PBE+D3(BJ) run on Zn₂NCl [P3m1, no. 156], +2% biaxial strain in the (0001) plane (remark: without LO-TO splitting) finished: ω_max(Γ) = 588 cm⁻¹
PET-OMAD-S (machine-learned potential) run on Co₂ZnS₄ [Fd3̄m, no. 227], +1.2% biaxial strain in the (110) plane finished: E(ε) − E(0) = 2.686 meV atom⁻¹, average in-plane stress (tensile positive) = 2.324 GPa
LDA run on TiNiLa₂O₆ [P4/mmm, no. 123] finished: net magnetization = 0.00 μ_B/atom
PBEsol run on alpha-wolfram finished: volume per atom = 15.7 Å3/atom [experiment: volume 15.85 Å³/atom (diffraction)]
MACE-MPA-0 (machine-learned potential) run on α-cobalt metal [P6₃/mmc, no. 194], +2% uniaxial strain along [0001] finished: E(ε) − E(0) = 4.537 meV atom⁻¹, uniaxial stress (+ tensile, − compressive) = 6.604 GPa
r2SCAN+rVV10 run on IrCoNiPdSi8 [R3m] finished: DOS within ~0.4 eV of EF = 0.190 states/eV per atom
SevenNet-l3i5 (machine-learned potential) run on ordered Ti₀.₂₅Zr₀.₇₅O₂ [Pmm2, no. 25] finished: volume per atom = 11.5 Å3/atom
WC run on monoclinic Sn₅Cu₆, +1.5% biaxial strain in the (001) plane finished: DOS within ~0.4 eV of EF = 0.334 states/eV per atom